| crystal | symmetry | case | theory | remark | result | measured |
|---|---|---|---|---|---|---|
| tetragonal HfCu5Al | P4/mmm | - | DFT (LDA) | - | ΔEf 0.09 eV atom⁻¹ | - |
| orthorhombic SrAgAsO4 | Cmcm | - | DFT-PBEsol | - | wavenumber of the lowest-lying optical phonon at the Brillouin zone centre (negative if imaginary) 34.72 1/cm; orientationally averaged electronic relative permittivity εr,∞ 3.825; direction-averaged n(0) 1.956 | - |
| hexagonal Sc2PBi | P6_3/mmc | biaxially strained by +0.5% in the (11-20) plane | DFT-PBEsol | - | wavenumber of the lowest-lying optical phonon at the Brillouin zone centre (negative if imaginary) 49.57 1/cm | - |
| monoclinic iron chromium sulfide (FeCr2S4) | C2/m | biaxially strained by -1.6% in the (001) plane | DFT-r2SCAN | - | maximum first-shell S–neighbour separation r_max 2.419 Å; lattice strain perpendicular to the (001) planes 0.651 % | - |
| Zr2Ni2Sn | Cmmm | -0.75% biaxial strain in the (010) plane | DFT-r2SCAN | - | maximum first-shell Ni–neighbour separation r_max 2.703 Å; lattice strain perpendicular to the (010) planes 0.502 % | - |
| orthorhombic MgZn6O7 | Imm2 | - | DFT-r2SCAN | - | lattice parameter along the a axis 3.224 Å; cell length b 22.54 Å; length of lattice vector c 4.545 Å; volumetric mass density 5.315 g/cc; average distance from each atom to its closest neighbor 1.968 Å; average distance from Zn to its 4 nearest neighbors 1.973 Å | - |
| tetragonal Ba2CuO2F2 | I4/mmm | applied [110]–[001] shear of +3.6% | TM | - | density of states within about 0.2 eV of the Fermi energy 0.107 states/eV per atom | - |
| ScInN2 | R3m | -1% biaxial strain in the (0001) plane | DFT (LDA) | - | volume 14.4 Å3/atom | - |
| chalcopyrite zinc tin arsenide | I-42d | biaxially strained by -1% in the (001) plane | GW (G0W0 from HSE06) | - | theoretical band-gap energy 0.79 eV | unstrained ZnSnAs2 (I-42d): band gap 0.59 eV (single crystal) |
| La3MgN | P4/mmm | - | PET-OMat-S (machine-learned potential) | without LO-TO splitting | highest-frequency Γ mode without LO–TO splitting 336 1/cm | - |
| monoclinic CuNbO3 | C2/m | biaxially strained by -3% in the (100) plane | DFT-r2SCAN | - | E_strained − E_unstrained 7.101 meV/atom; average of the two in-plane principal stresses (tension taken as positive) -2.840 GPa | - |
| tetragonal BeHgGeS4 | I-4 | - | PBEsol+D3(BJ) | - | theoretical smallest direct gap 1.527 eV | - |
| tetragonal NiRuAl2 | I-4m2 | - | r²SCAN+rVV10 | - | density of states within about 0.2 eV of the Fermi energy 0.933 states/eV per atom; average electron speed at the Fermi level 2.358 10⁵ m/s | - |
| Y2In2S | R-3m | +2% biaxial strain in the (0001) plane | r²SCAN+D3(BJ) | - | density of states within about 0.2 eV of the Fermi energy 0.591 states/eV per atom; E_strained − E_unstrained 5.585 meV/atom; average of the two in-plane principal stresses (tension taken as positive) 1.644 GPa | - |
| VNi2 | Cmcm | - | LDA (VWN) | - | magnetic moment 0.00 Bohr magnetons per atom | - |
| monoclinic ordered Si0.25Ge0.75N | Pm | - | DFT-PBEsol | - | directional harmonic mean hole mass ⟨1/mh*⟩⁻¹ 0.332 m_0; modulus of rigidity (Hill average) 63.90 GPa; E_Hill 154.4 GPa; Γ-point frequency of the computational cell's topmost phonon branch 912.2 1/cm; enthalpy of mixing ΔH_mix from the Pnnm end members SiN and GeN 1.581 meV/atom; ν (Hill average) 0.208 | - |
| orthorhombic ordered W0.5Mo0.5Ru | Pmmm | - | optPBE-vdW | - | density of states within about 0.2 eV of the Fermi energy 1.095 states/eV per atom; average electron speed at the Fermi level 4.678 10⁵ m/s; modulus of rigidity (Hill average) 120.0 GPa; E_Hill 315.7 GPa; ν (Hill average) 0.316; longitudinal sound velocity vl (polycrystalline) 5.786 km s⁻¹ | - |
| PbTi4O9 | C2 | - | DFT-r2SCAN | - | ΔEf -3.00 eV atom⁻¹ | - |
| trigonal Ga4Al2AsSb5 | P3m1 | - | DFT-PBEsol | without LO-TO splitting | highest-frequency Γ mode without LO–TO splitting 326 1/cm | - |
| tetragonal Sc4Zr2Al2ON | I4/mmm | cell parameters taken from Sc4Zr2In2ON | PET-OMat-S (machine-learned potential) | without LO-TO splitting | highest-frequency Γ mode without LO–TO splitting 496 1/cm | - |
| tetragonal LiBa4AgC2O10 | I-42m | - | DFT-r2SCAN | - | theoretical smallest direct gap 2.030 eV | - |
| rhombohedral Cr3MoRu2 | R-3m | - | RPA@r²SCAN | - | ΔEf 0.16 eV atom⁻¹ | - |
| V5Mo3 | P4/mmm | - | DFT-r2SCAN | - | volumetric mass density 8.028 g/cc; average distance from each atom to its closest neighbor 2.624 Å; lattice parameter along the a axis 3.043 Å; length of lattice vector c 12.12 Å; mean first-shell distance at the V site 2.784 Å | - |
| Sc3BiSeTe5 | Cm | - | rVV10 | without LO-TO splitting | highest-frequency Γ mode without LO–TO splitting 242 1/cm | - |
| hexagonal Hf2GaN | P6_3/mmc | +1.5% [1-100] uniaxial strain | PET-OMat-S (machine-learned potential) | - | E_strained − E_unstrained 2.203 meV/atom; uniaxial tensile stress (negative in compression) 2.998 GPa | - |
| Y2Co2RhSi | C2/m | - | vdW-DF-cx | - | density of states within about 0.2 eV of the Fermi energy 0.801 states/eV per atom | - |
| tetragonal ZrPtGe2 | P4/nmm | - | DFT-HSE06 | - | K0 137 GPa | - |
| rhombohedral InSbGeS4 | R3m | - | r²SCAN+rVV10 | - | wavenumber of the lowest-lying optical phonon at the Brillouin zone centre (negative if imaginary) -35.44 1/cm | - |
| K3RbF4 | Cmmm | - | DFT-r2SCAN | - | effective mass of electrons 0.53 m_0 | - |
| Cs2SnHgBr6 | R-3 | +3.6% biaxial strain in the (0001) plane | evGW0@r²SCAN | - | theoretical band-gap energy 1.35 eV | - |
| Sc2HfVO | P4/mmm | - | AM05 | not the ground state | magnetic moment 0.21 Bohr magnetons per atom | - |
| tetragonal BeZnTe2 | P-4m2 | +0.75% [001] uniaxial strain | WC | - | E_strained − E_unstrained 0.205 meV/atom; uniaxial tensile stress (negative in compression) 0.436 GPa | - |